Calculated properties

Task: estimate the HSE12 result for potassium sodium arsenide (KNa2As) (Fm-3m).
Answer: compression modulus 23 GPa

Task: estimate the HSE06 result for ordered Sn0.5Si0.5O2 (Cmmm).
Answer: calculated electronic band gap 4.1 eV

Q: What does HSEsol give for Ga3NAs2 (P3m1)?
A: The electronic DOS in a window of about ±0.2 eV centered on the Fermi energy is 0.063 states/eV per atom.

Task: estimate the HSE06 result for the W-Co compound WCo8 (I4/mmm).
Answer: calculated electronic band gap 0.0 eV

Q: What does HSE06 give for FrCs2TaO4 (I-42m) (remark: without LO-TO splitting)?
A: The highest phonon wavenumber at q = 0 (without LO–TO splitting) is 842 cm⁻¹.

Task: estimate the PBEsol+DMFT result for indium manganese phosphide (InMnP) (P4/nmm) (lattice parameters set to MgMnP values).
Answer: maximum PM-phase persistent d-shell moment 0.774 μ_B, largest instantaneous d-shell magnetic moment 1.976 μ_B and quasiparticle mass enhancement 1/Z 1.831

Q: What does MACE-MPA-0 (machine-learned potential) give for the Co-Ni-In compound CoNi3In4 (Im-3m)?
A: The volume per atom is 16 Å^3/atom.

Q: What does vdW-DF3-opt2 give for TeS2 (R-3m) (biaxial ε_∥ = -3%, (0001) plane)?
A: The volume per atom is 24 Å^3/atom.

Task: estimate the PBEsol result for hafnium platinum silicide (HfPtSi) (Pnma) (remark: without LO-TO splitting).
Answer: highest phonon wavenumber at q = 0 (without LO–TO splitting) 400 cm⁻¹

Q: What does LDA give for the Pd-Mg compound PdMg (R-3m)?
A: The volume per atom is 15 Å^3/atom.
When PdMg (Pm-3m) is measured, the volume is 15.78 Å³/atom (diffraction).

Task: estimate the r2SCAN result for ordered Ba0.5Sr1.5MgP2 (Cm).
Answer: volume per atom 28 Å^3/atom

Q: What does PBEsol give for the Cd-Zn compound Cd5Zn (P-6m2) (lattice parameters set to Mg5Zn values)?
A: The electronic DOS in a window of about ±0.2 eV centered on the Fermi energy is 0.381 states/eV per atom, the polarization-averaged intraband plasma energy is 8.445 eV, the in-plane Drude plasma frequency is 7.888 eV, the bare c-axis plasma frequency ω_p,c is 9.461 eV, the direction-averaged ρλ is 9.133 10⁻¹⁶ Ω m² and the basal-plane ρλ is 10.02 10⁻¹⁶ Ω m².